Computed values

Formula & Space group & Case & Method & Calculated direct gap E$_{g}$,dir [eV] & expt. \\
\hline
Ga5P2As3 & R3m & on the lattice of In5P2As3 & PBE0+SOC & 0.309 & unstrained GaAs0.6P0.4 (alloy, F-43m): band gap = 1.91 eV (300 K) \\
ScAlN$_{2}$ & P$\bar{4}$m2, tetragonal & at 6 gigapascals & r²SCANh & 4.123 & - \\
ZnCd$_{2}$S$_{3}$ & Cmc2$_{1}$, orthorhombic & - & HSE06 & 2.537 & - \\
Sc$_{3}$Al$_{2}$N$_{5}$ & Immm, orthorhombic & - & HSEsol & 2.162 & - \\
CuAu-ordered copper indium ditelluride & - & - & HSE06 & 0.827 & CuInTe2 (I-42d): band gap = 1.06 eV \\
Al$_{2}$SeS & P2/m, monoclinic & - & HSE06 & 2.419 & - \\
Mg5S4Te & I-4m2 & - & HISS & 3.229 & - \\
In2Al2As3P & Pmm2 & - & evGW0@r²SCAN & 1.838 & - \\
RbCsCaH$_{4}$ & I4mm, tetragonal & - & HISS+SOC & 4.664 & - \\
AgGaC$_{4}$P$_{2}$N$_{2}$ & Cmm2, orthorhombic & - & HSE06 & 4.335 & - \\
Be2Zn4Se4STe & P1 & - & HSE06 & 2.722 & - \\
MgCd7SSe7 & P3m1 & - & r2SCAN & 1.235 & - \\